Simulation summary

Task: estimate the DFT (PBE) result for FeCo2Pt (Cm) (+1.5% uniaxial strain along [001]).
Answer: volume 13 Å³ per atom

Q: What does PET-MAD-S 1.6 (machine-learned potential) give for monoclinic Pb₂CGe (Cm) (-3% (100) biaxial strain)?
A: The volume is 24 Å³ per atom.

Task: estimate the SevenNet-0 (machine-learned potential) result for tetragonal MnNiAl₄ (I4/mmm).
Answer: volume 15 Å³ per atom

Task: estimate the DFT (r2SCAN) result for monoclinic Cd₅ZnS₅Se (P2).
Answer: volume 25 Å³ per atom

Task: estimate the EAM (force field) result for orthorhombic W₃Al (Immm) (uniaxial strain ∥ [001]: +2.4%).
Answer: volume 17 Å³ per atom

Q: What does DFT (PBEsol) give for tetragonal LaPd₂Ge₂ (I4/mmm)?
A: The volume is 19 Å³ per atom.

Q: What does DFT (r2SCAN) give for rhombohedral In₂PSb (R3m) (uniaxial strain ∥ [0001]: -0.75%)?
A: The volume is 30 Å³ per atom.

Task: estimate the DFT (PBE) result for NaLiC2 (C2/c).
Answer: volume 15 Å³ per atom

Q: What does r²SCAN+D3(BJ) give for Ta2WMoS8 (Cm) (+0.8% biaxial strain in the (001) plane)?
A: The volume is 19 Å³ per atom.

Q: What does MACE-MPA-0 (machine-learned potential) give for monoclinic Sn₃GeO₈ (P2) (uniaxial strain ∥ [010]: +2%)?
A: The volume is 12 Å³ per atom.

Task: estimate the rev-vdW-DF2 result for CsBiF4 (R-3m) (at 1.5 GPa).
Answer: volume 20 Å³ per atom

Q: What does DFT (PBEsol) give for trigonal Cu₂FeSSe₂ (P3m1) (uniaxial strain ∥ [112̄0]: +2%)?
A: The volume is 18 Å³ per atom.

Q: What does Tersoff (force field) give for trigonal SiGe (P3m1) (-0.75% (0001) biaxial strain)?
A: The volume is 21 Å³ per atom.

Q: What does DFT (PBE) give for monoclinic Cd₂SeSO₈ (Pm)?
A: The volume is 14 Å³ per atom.

Task: estimate the PET-OMat-S (machine-learned potential) result for monoclinic Pd₃Ir (C2/c).
Answer: volume 15 Å³ per atom

Task: estimate the MS2 result for orthorhombic GaBNSb (Pmn2₁).
Answer: volume 15 Å³ per atom

Task: estimate the DFT (PBEsol) result for TaNbS5 (I4mm).
Answer: volume 34 Å³ per atom

Task: estimate the DFT (PBE) result for Pb6O (P-31c) (-1% biaxial strain in the (0001) plane).
Answer: volume 29 Å³ per atom

Q: What does r²SCAN+rVV10 give for hexagonal Fe₂H₃P₃O₉ (P6₃/m) (remark: not the ground state)?
A: The volume is 12 Å³ per atom.
When it is measured, the volume is 12.07 Å³/atom (293 K, diffraction).

Q: What does rigid-ion Morse (force field) give for rhombohedral Fe₂O₃ (ferric oxide) (R3̄c) (-4.5% (0001) biaxial strain)?
A: The volume is 9 Å³ per atom.
When unstrained Fe2O3 (C2/c) is measured, the volume is 10.07 Å³/atom (293 K, diffraction).

Q: What does DFT (LDA) give for tetragonal RbCuAlN₂ (P4̄m2)?
A: The volume is 16 Å³ per atom.

Q: What does DFT (PBEsol) give for hexagonal Fe₂SbTe (P6̄m2) (uniaxial strain ∥ [0001]: -1.6%)?
A: The volume is 17 Å³ per atom.

Task: estimate the TPSS result for cubic Au₃Sn (Fm3̄m).
Answer: volume 19 Å³ per atom

Task: estimate the DFT (PBE) result for cubic SrSnZrTiO₆ (F4̄3m).
Answer: volume 13 Å³ per atom

Task: estimate the DFT (PBEsol) result for hexagonal Pt₄Ge₃Si₃ (P6̄m2).
Answer: volume 17 Å³ per atom

Q: What does DFT (LDA) give for AlBN2 (P-62m) (at 4 GPa)?
A: The volume is 10 Å³ per atom.

Task: estimate the PET-OMat-S (machine-learned potential) result for hexagonal LiMg₂ (P6₃/mmc) (uniaxial strain ∥ [0001]: -2%).
Answer: volume 21 Å³ per atom

Q: What does DFT (PBEsol) give for TiCrN2 (P-3m1)?
A: The volume is 9 Å³ per atom.

Q: What does SevenNet-l3i5 (machine-learned potential) give for Ga4Sb3As (P-43m) (+1% uniaxial strain along [001])?
A: The volume is 28 Å³ per atom.

Task: estimate the DFT (PBEsol) result for Ba2TiSbS6 (P-3m1).
Answer: volume 24 Å³ per atom

Q: What does DFT (r2SCAN) give for tetragonal CsRb₃Au₄ (P4/mmm) (P4/mmm ordering, 33% unlike pairs)?
A: The volume is 36 Å³ per atom.

Q: What does DFT (PBE) give for cubic NiFeCr₄S₈ (F4̄3m) (remark: not the ground state; doubtful)?
A: The volume is 17 Å³ per atom.